Calculated properties

Task: estimate the HSE06+D3(BJ) result for diphosphorus triselenide (space group P-3m1).
Answer: calculated band gap 0.37 eV

Q: What does HISS give for CaLaAg4 (space group Imm2)?
A: The calculated band gap is 0.00 eV.

Task: estimate the hybrid DFT (HSE06) result for CaZn2SO6 (space group R-3).
Answer: calculated band gap 4.68 eV

Task: estimate the r2SCAN+D3(BJ) result for NaSr2InI2Br4 (space group P1).
Answer: calculated band gap 3.60 eV

Task: estimate the HISS+SOC result for SrCaCuGa (space group R3m).
Answer: calculated band gap 0.00 eV

Task: estimate the evGW@r2SCAN result for K2TiCl2I4 (space group C2/m).
Answer: calculated band gap 3.78 eV

Q: What does DFT (PBEsol) give for Sr2HgP2 (space group I4/mmm) (remark: doubtful: the gap is so narrow that the bands may be crossed or inverted)?
A: The calculated band gap is 0.13 eV.

Q: What does optB88-vdW give for Zn2SSe (space group P-4m2) (+2.4% biaxial strain in the (001) plane, other dimensions held)?
A: The calculated band gap is 1.19 eV.

Q: What does DFT (PBEsol) give for SrRhGe3 (space group I4mm) (at 7.5 GPa)?
A: The calculated band gap is 0.00 eV.

Q: What does WC give for rhombohedral KNbO3 (space group R3m) (+1.5% uniaxial strain along [1-100], other dimensions held)?
A: The calculated band gap is 2.34 eV.

Q: What does revTPSS give for WRu2Ga (space group Fm-3m)?
A: The calculated band gap is 0.00 eV.

Q: What does DD-r2SCANH give for magnesium boron nitride (space group P4/mmm) (+1.2% uniaxial strain parallel to [001])?
A: The calculated band gap is 2.06 eV.

Q: What does hybrid DFT (HSE06) give for cadmium oxide (space group I4/m) (+3.6% uniaxial strain parallel to [100])?
A: The calculated band gap is 1.54 eV.
Measurements on unstrained CdO (Fm-3m) find an optical gap of 2.2 eV.

Task: estimate the WC result for Cu2InAlS2Se2 (space group P1).
Answer: calculated band gap 0.47 eV

Task: estimate the rVV10 result for ordered In0.6Al0.4P (space group I-4m2) (-2% (001) biaxial strain).
Answer: calculated band gap 1.03 eV
In experiments on In0.6Al0.4P (alloy, P63mc), the band gap is 2.23 eV (nanostructure, 300 K, photoluminescence).

Q: What does DFT (r2SCAN) give for BGaAlP3 (space group P3m1)?
A: The calculated band gap is 1.28 eV.

Task: estimate the DSH result for Li2CdBr4 (space group P-42m).
Answer: calculated band gap 6.17 eV

Q: What does hybrid DFT (HSE06) give for BaSrB2Se5 (space group P1)?
A: The calculated band gap is 2.93 eV.

Q: What does HISS give for BaMn2Bi2 (space group I4/mmm) (at 1 GPa)?
A: The calculated band gap is 0.78 eV.

Q: What does HSE12 give for rhombohedral antimony (-1% (11-20) biaxial strain)?
A: The calculated band gap is 0.00 eV.
Experiment gives unstrained Sb (amorphous) a band gap of 0.1 eV.

Task: estimate the DD-r2SCANH result for Li2AuInCl6 (space group R3).
Answer: calculated band gap 4.70 eV

Task: estimate the hybrid DFT (HSE06) result for beta-NbNO.
Answer: calculated band gap 2.81 eV
In experiments on NbNO (P21/c), the band gap is 2.1 eV (film).

Q: What does TPSSh give for BeCdO2 (space group I-42d)?
A: The calculated band gap is 2.29 eV.

Task: estimate the HISS result for Zr3CuAu2Ga3Sn3 (space group P-1) (-1% (010) biaxial strain).
Answer: calculated band gap 0.00 eV